Simulation summary

Q: What does HSE06@PBE give for monoclinic LaCN$_{2}$Cl (P2$_{1}$/m) (-3.6% biaxial strain in the (001) plane)?
A: The calculated minimum direct energy gap is 5.405 eV.

Task: estimate the HSE06 hybrid DFT result for Na6O2ClBr (Cmmm).
Answer: calculated minimum direct energy gap 3.325 eV

Task: estimate the HSE06 hybrid DFT result for orthorhombic ordered Cd$_{0.6}$Zn$_{0.4}$Se (Imm2).
Answer: calculated minimum direct energy gap 1.777 eV
As measured, Cd0.6Zn0.4Se (alloy, hexagonal wurtzite, P63mc) has a band gap of 2.2 eV (film, 300 K, optical transmission).

Task: estimate the HISS result for triclinic C$_{26}$H$_{26}$Br$_{2}$N$_{2}$Se$_{3}$ (P$\bar{1}$).
Answer: calculated minimum direct energy gap 1.526 eV